compound	space group	functional	average volume per atom [Å3/atom]	measured
C54 Si₂Ti	Fddd, orthorhombic	DFT-r2SCAN	14	volume = 14.14 Å³/atom (diffraction)
N₈WZr₇	Fm-3m, cubic	r2SCAN+rVV10	12	-
Cu₂Se₂SiTe₂Zn	C2, monoclinic	r2SCAN+rVV10	23	-
As₂S₂Se	R-3m, rhombohedral	r2SCAN+D4	21	-
HfS₄Sr₂	Pbca, orthorhombic	DFT-HSE06	26	-
CoGeSm	Pnma, orthorhombic	DFT-r2SCAN	19	-
BGa₃N₄	Cm, monoclinic	r2SCAN+rVV10	10	-
BaCu₂Zn₃	P6/mmm, hexagonal	r2SCAN+rVV10	18	-
Br₇Ca₂Cs₃	I4/mmm, tetragonal	DFT-r2SCAN	40	-
ordered Zr₀.₈₇₅Ti₀.₁₂₅Pd₂Ga	Fm-3m, cubic	DFT-r2SCAN	16	-
Ir₃Mg₂Ti	P-3m1, trigonal	DFT-r2SCAN	15	-
MgPtAl2	Cmcm	DFT-r2SCAN	17	-